Simulation summary

Q: What does HSE06 give for the (1 1 0) surface plane of C54 titanium disilicide in Fddd (film thickness 4.1 Å)?
A: The calculated energy gap is 0.00 eV.
Experimentally, bulk TiSi2 (Fddd) has a band gap of 0 eV (a metal, no gap).

Q: What does r²SCAN give for Al5Ag4Ca2 in Fmmm?
A: The DOS within ~0.4 eV of EF is 0.297 states/eV per atom.